Simulation summary

Q: What does RPBE give for As$_{2}$BaCr$_{2}$ (I4/mmm)?
A: The magnetic moment per atom is 0.0 μB/atom.

Task: estimate the HSE06@PBE result for Ruddlesden-Popper O$_{4}$Sr$_{2}$Zr (I4/mmm) (+1% axial strain along [110] at fixed cross-section).
Answer: calculated bandgap 5.1 eV

Q: What does HSE03 give for Cl$_{6}$Cs$_{2}$InLi (Fm$\bar{3}$m)?
A: The calculated bandgap is 3.9 eV.

Task: estimate the DFT-PBEsol result for Sc2AlN3 (I-4m2) (remark: doubtful).
Answer: directionally averaged hole effective mass (harmonic mean) 4.218 m_0

Task: estimate the DFT-PBE result for hexagonal cadmium selenide.
Answer: atomic volume 30 Å³/atom
Measurements on it find a volume of 28.05 Å³/atom (diffraction).

Task: estimate the rev-vdW-DF2 result for CdSSnTe (R3m) (constrained to the SnGeSTe lattice).
Answer: average nearest-neighbor distance 2.883 angstrom and ⟨d$_{NN}$⟩ (Cd site, 6-fold coordination) 2.919 angstrom

Q: What does MACE-MPA-0 (machine-learned potential) give for FeCo2Ni4Zn (Pmm2)?
A: The Hill-averaged shear modulus G$_{H}$ is 82.58 GPa, the E$_{VRH}$ is 215.1 GPa, the Poisson's ratio (Voigt–Reuss–Hill average) is 0.302, the longitudinal sound velocity v$_{l}$ (polycrystalline) is 5.800 km/s, the S-wave velocity of the polycrystalline material is 3.089 km/s and the Θ$_{D}$ (elastic) is 457.0 K.

Q: What does DFT (r2SCAN) give for AlBaSi (P$\bar{6}$m2)?
A: The elastic tensor component C$_{13}$ is 21.64 GPa, the elastic tensor component C$_{33}$ is 81.20 GPa, the elastic tensor component C$_{44}$ is 37.63 GPa, the Poisson's ratio (Voigt–Reuss–Hill average) is 0.189, the longitudinal sound velocity v$_{l}$ (polycrystalline) is 5.253 km/s and the S-wave velocity of the polycrystalline material is 3.253 km/s.

Task: estimate the DFT-PBE result for MoN$_{2}$W (P3m1).
Answer: atomic volume 12 Å³/atom

Task: estimate the DFT (r2SCAN) result for potarite (HgPd).
Answer: atomic volume 18 Å³/atom
As measured, it has a volume of 16.95 Å³/atom (diffraction).

Task: estimate the DFT (LDA) result for Mg3ZnS4 (P4/mmm).
Answer: calculated lowest direct band-gap energy E$_{dir}$ 1.576 eV

Q: What does SevenNet-0 (machine-learned potential) give for Ba2AlTaO6 (Fm-3m)?
A: The enthalpy of formation is -3.0 eV/atom.

Task: estimate the DFT-PBE result for WN2 (P63/mmc) (-2.4% uniaxial strain along [0001]).
Answer: ΔE vs. the undeformed cell 15.33 meV atom⁻¹ and longitudinal stress in uniaxial tension (+) or compression (−) -20.90 GPa

Task: estimate the DFT-PBE result for MgCuZn4O6 (P3m1) (-3% biaxial strain in the (0001) plane).
Answer: a 3.181 angstrom, lattice parameter c 16.26 angstrom, volumetric mass density 5.190 g/cm3, average nearest-neighbor distance 1.970 angstrom, minimum first-shell distance around O 1.949 angstrom and longest center-to-vertex distance in the O coordination polyhedron 2.014 angstrom

Task: estimate the DFT-PBEsol result for CuMn$_{2}$S$_{4}$Sc (P4/mmm).
Answer: DOS within ~0.2 eV of E$_{F}$ 0.513 states/eV per atom, DOS spin polarization near E$_{F}$ 35.00 % and largest atomic spin magnetic moment 1.186 μ_B

Q: What does DFT (r2SCAN) give for Sr2TiMoO6 (Fm-3m)?
A: The volumetric mass density is 5.637 g/cm3, the average nearest-neighbor distance is 2.131 angstrom, the a is 7.879 angstrom and the ⟨d$_{NN}$⟩ (Ti site, 6-fold coordination) is 1.967 angstrom.

Q: What does hybrid DFT (HSE06) give for double perovskite Ba$_{2}$CdO$_{6}$W?
A: The calculated lowest direct band-gap energy E$_{dir}$ is 4.722 eV.

Q: What does DFT-PBE give for Mg3Mn3Al7 (P63/mmc)?
A: The atomic volume is 16 Å³/atom.

Task: estimate the DFT-PBE result for a sheet of GaHO2 (on the lattice of AuHO2).
Answer: CBM depth below vacuum 4.1 eV

Q: What does DFT (LDA) give for Al$_{2}$B$_{2}$PSb$_{3}$ (P$\bar{6}$m2)?
A: The DOS within ~0.2 eV of E$_{F}$ is 0.402 states/eV per atom.

Task: estimate the DFT-PBE result for Al$_{2}$Cu (P$\bar{3}$m1) (+1.5% equibiaxial strain in (11$\bar{2}$0)) (remark: without LO-TO splitting).
Answer: top zone-centre optical mode 321 cm⁻¹

Q: What does GW (G₀W₀@PBE) give for SnPtS4 (C2/m)?
A: The calculated lowest direct band-gap energy E$_{dir}$ is 2.026 eV.

Q: What does DFT-PBEsol give for CsCl-type RuZr (5 GPa)?
A: The a is 3.207 angstrom, the volumetric mass density is 9.683 g/cm3, the average nearest-neighbor distance is 2.777 angstrom, the minimum first-shell distance around Ru is 2.777 angstrom, the longest center-to-vertex distance in the Ru coordination polyhedron is 2.777 angstrom and the dilatation ΔV/V is -2.349 %.
Experiment gives RuZr (Pm-3m) at ambient pressure a = 3.25 Å (diffraction).

Q: What does TPSS give for HfTi (Pm$\bar{3}$m) (remark: doubtful: it includes the strain energy of another functional's geometry)?
A: The enthalpy of formation is 0.1 eV/atom.

Task: estimate the PBE+U result for NaCoHf2F11 (C2/m).
Answer: magnetic moment per atom 0.2 μB/atom

Q: What does DFT (LDA) give for lithium hydroxide (LiOH) (P4/nmm) (+2% equibiaxial strain in (001))?
A: The static ε$_{r}$ is 9.

Task: estimate the DFT-PBE result for CoCrO4 (Pnma).
Answer: largest atomic spin magnetic moment 0.567 μ_B

Q: What does DFT (r2SCAN) give for Ag$_{3}$Pt (Pm$\bar{3}$m)?
A: The DOS within ~0.2 eV of E$_{F}$ is 0.286 states/eV per atom and the average electron speed at the Fermi level is 9.862 10⁵ m/s.

Q: What does revPBE give for hexagonal La2O3 (P-3m1) (remark: without LO-TO splitting)?
A: The top zone-centre optical mode is 419 cm⁻¹.
As measured, it has a highest zone-centre phonon of 408 cm⁻¹ (single crystal, Raman spectroscopy).

Q: What does r²SCAN+rVV10 give for GaInPSb (Cm)?
A: The mean first-shell distance at the P site is 2.506 angstrom.

Q: What does MACE-MPA-0 (machine-learned potential) give for GeO$_{4}$Sn (F$\bar{4}$3m)?
A: The atomic volume is 26 Å³/atom.

Q: What does DFT (r2SCAN) give for BrNa$_{2}$PPb (Cmmm)?
A: The volumetric mass density is 4.206 g/cm3, the average nearest-neighbor distance is 2.818 angstrom, the a is 6.208 angstrom, the b-axis lattice constant is 8.692 angstrom, the lattice parameter c is 5.328 angstrom and the ⟨d$_{NN}$⟩ (Na site, 8-fold coordination) is 3.201 angstrom.